| crystal | space group | case | functional | remark | result | measured |
|---|---|---|---|---|---|---|
| In₂Si₂O₇ | P2₁/c, monoclinic | - | HSE | - | energy of formation -2.35 eV per atom | - |
| NiZr₂N₂Se₂ | R3̄m, rhombohedral | - | r²SCAN | - | energy of formation -1.44 eV per atom | - |
| (101̄4) Zr₃N₂ surface | R3̄c, rhombohedral | - | r²SCAN | - | surface energy 2.25 J/m² | - |
| Ag₂GaBO₄ | I4̄, tetragonal | - | r²SCAN | - | energy of formation -1.48 eV per atom | - |
| Zr₃Si₂ | P4/mbm, tetragonal | - | r²SCAN | - | bulk modulus 137 GPa | - |
| (112̄0) LiCo₃B₂ surface | P6/mmm, hexagonal | - | r²SCAN | - | work function 4.29 eV | - |
| Mg3HgS2Br4 | C2/m | - | HSE | - | calculated band gap 4.07 eV | - |
| ordered CdTe₀.₂₅Se₀.₂₅S₀.₅ | I4̄2m, tetragonal | neutral vacant cadmium site, Cd-rich | r²SCAN+rVV10 | - | defect formation energy 3.29 eV | - |
| chalcopyrite AgAlTe₂ | - | - | an optimally tuned hybrid with spin-orbit coupling | - | calculated band gap 2.34 eV | band gap = 2.27 eV |
| LiSr₂(SO₄)₂(OH) | P3₁, trigonal | - | GGA-PBEsol | - | volume 12.7 Å³ per atom | - |
| (0001) Sr₄MgTe₅ surface | R3̄m, rhombohedral | - | r²SCAN+rVV10 | - | surface energy 0.53 J/m² | - |
| Mg₅Ta₄O₁₅ | P1, triclinic | - | HSE | - | bulk modulus in HSE06 173 GPa; shear modulus in HSE06 94 GPa; Young's modulus in HSE06 239 GPa | - |
| Li4GeTeSe3 | Pmn21 | - | r²SCAN+rVV10 | - | net moment 0.00 μB per atom | - |
| Dy2CF2 | P4/nmm | - | r²SCAN+rVV10 | - | bulk modulus 120 GPa | - |
| ordered MgSe₀.₂S₀.₈ | R3m, rhombohedral | - | r²SCAN | - | shear modulus 47 GPa; Young's modulus 117 GPa | - |
| beta-Zn₂V₂O₇ | C2/m, monoclinic | - | r²SCAN | - | volume 12.1 Å³ per atom | volume = 12.71 Å³/atom (diffraction) |
| AlAsO₄ | Cmmm, orthorhombic | - | r²SCAN+rVV10 | - | density 5.16 g/cm³; energy above competing phases -100 meV/atom; cohesive energy 5.27 eV/atom | AlAsO4 (alarsite, P3121): density = 3.32 g/cm³ |
| (210) Ir₂Si surface | Pnma, orthorhombic | - | r²SCAN | - | surface energy 2.15 J/m² | - |
| YScIr₂ | Fm3̄m, cubic | - | r²SCAN | - | bulk modulus 157 GPa | - |
| ordered Rb₀.₅K₀.₅Si | P23, cubic | - | r²SCAN | - | energy of formation -0.13 eV per atom | - |
| CaTi₃₆Si₁₇N₁₈ | P6̄m2, hexagonal | - | r²SCAN | - | bulk modulus 184 GPa | - |
| Sc₆Ni₁₅Si₇ | R3m, rhombohedral | - | r²SCAN | - | density 6.16 g/cm³; energy above competing phases 42 meV/atom; states at Fermi level 0.67 per eV per atom | - |
| Ti₇S₁₃ | P321, trigonal | - | r²SCAN+rVV10 | the magnetic order is undecided | largest atomic moment 0.26 μB; magnetisation 0.05 T; size of the spin polarisation at Fermi level 77 %; lead of parallel spins over the best other order -0.5 meV per magnetic atom | - |
| Ag₁₂Mo₄O₁₇ | P2/m, monoclinic | - | r²SCAN | - | energy of formation -1.10 eV per atom | - |
| (001) Zr₂GeO₆ surface | C2/c, monoclinic | - | r²SCAN | - | ionization potential 7.76 eV | - |
| ordered VGe₀.₅Si₀.₅As | P4̄m2, tetragonal | - | revTPSS | - | density 6.75 g/cm³; states at Fermi level 0.22 per eV per atom | - |
| Hf₃Zn₂N | Fd3̄m, cubic | - | r²SCAN | - | density 10.74 g/cm³; energy above competing phases 308 meV/atom; cohesive energy 5.03 eV/atom; states at Fermi level 0.69 per eV per atom | - |
| Hg₁₁Te₁₃ | P4̄2m, tetragonal | no spin | r²SCAN+rVV10 | - | volume 35.7 Å³ per atom | - |
| Y3Pd20Ge6 | Fm-3m | - | r²SCAN | - | bulk modulus 153 GPa | - |
| rhombohedral YOF | - | - | r²SCAN+U, at the ground state's structure | - | estimated depth of Ce³⁺'s 5d level below the conduction band 0.68 eV | - |
| Be₂GaPN₄ | I4̄, tetragonal | lithium-for-beryllium substitution | r²SCAN, against HSE06's band edges | - | defect's acceptor level, above the valence-band top 0.95 eV; defect's deepest level, from the nearer band edge 0.95 eV | - |
| IrVO4 | P21 | - | r²SCAN+U | with spin-orbit coupling | energy above competing phases 33 meV/atom | - |